{"compound": "PtFeAs", "space_group": "P-62m", "system": "biaxial ε∥ = -3.6%, (0001) plane", "method": "DFT-PBE", "mean atomic volume [Å³ per atom]": 15.0}
{"compound": "SnSi5C4Ge2", "space_group": "P3m1", "method": "PBE+D3(BJ)", "electronic density of states near the Fermi level (within about 0.4 eV) [states/eV per atom]": 0.156}
{"compound": "Pb6HgZnSe8", "space_group": "P2/m", "system": "+2.4% biaxial strain in the (001) plane, other dimensions held", "method": "DFT-PBE", "hole effective mass mh* harmonically averaged over directions [m_e]": 0.342, "strain energy per atom [meV/atom]": 6.365, "mean in-plane stress (negative in compression) [GPa]": 1.399}
{"compound": "YScIr4", "space_group": "F-43m", "method": "optB88-vdW", "mean atomic volume [Å³ per atom]": 17.5}
{"compound": "NbTaO5", "space_group": "Pmc21", "system": "uniaxial strain ∥ [100]: -4.5%", "method": "DFT-PBEsol", "longest O bond length in the first coordination shell [Å]": 2.144, "average Poisson strain [%]": 1.017}
{"compound": "TaSiC2", "space_group": "P3m1", "method": "MACE-MPA-0 (machine-learned potential)", "Hill shear modulus [GPa]": 35.64, "E_Hill [GPa]": 100.7, "second-order elastic constant C11 [GPa]": 301.3, "second-order elastic constant C12 [GPa]": 126.4, "second-order elastic constant C13 [GPa]": 125.9, "second-order elastic constant C33 [GPa]": 361.4}
{"compound": "NbTaRb2O6", "space_group": "Fm-3m", "system": "P = 2.5 GPa", "method": "HSE06@PBE", "computed band gap [eV]": 3.66}
{"compound": "PbYPS", "space_group": "P4/mmm", "system": "+2.4% equibiaxial strain in (001), other strain components zero", "method": "rVV10", "electronic density of states near the Fermi level (within about 0.2 eV) [states/eV per atom]": 0.072}
{"compound": "α-titanium(III) oxide", "experiment": "volume 10.53 Å³/atom (diffraction)", "method": "DFT-PBEsol", "mean atomic volume [Å³ per atom]": 10.2}
{"compound": "Ru4GeSi3", "space_group": "R3", "system": "+3% equibiaxial strain in (0001), other strain components zero", "method": "DFT-HSE06", "remark": "doubtful", "computed band gap [eV]": 0.60}
{"compound": "SiMo4Ge7", "space_group": "Pm", "system": "biaxial ε∥ = +1%, (001) plane", "method": "DFT-PBE", "computed band gap [eV]": 0.00}
{"compound": "Pb2Pd", "space_group": "I4/mcm", "system": "biaxial ε∥ = +0.5%, (001) plane", "experiment": "unstrained Pb2Pd (CuAl2 type, I4/mcm): a = 6.849, c = 5.833 Å (X-ray diffraction)", "method": "DFT-r2SCAN", "length of lattice vector a [Å]": 6.979, "c lattice constant [Å]": 5.869, "ρ_calc [g cm⁻³]": 12.10, "mean nearest-neighbor separation [Å]": 2.976, "d_min(Pd–first shell) [Å]": 2.934, "longest Pd bond length in the first coordination shell [Å]": 2.996}
{"compound": "GaInP2", "space_group": "Cm", "method": "SevenNet-0+D3(BJ) (machine-learned potential)", "formation energy from the elements [eV per atom]": -0.26}
{"compound": "titanium orthosilicate (TiSiO4)", "space_group": "Cc", "method": "rigid-ion Morse (force field)", "mean atomic volume [Å³ per atom]": 21.3}
{"compound": "MgInAlO4", "space_group": "R3m", "system": "at 4.5 GPa", "method": "RPBE", "electron band mass [m_e]": 0.33}
{"compound": "AlPt8Sc2Sb", "space_group": "R3m", "system": "P = 3 GPa", "method": "DFT-PBEsol", "mean atomic volume [Å³ per atom]": 17.0}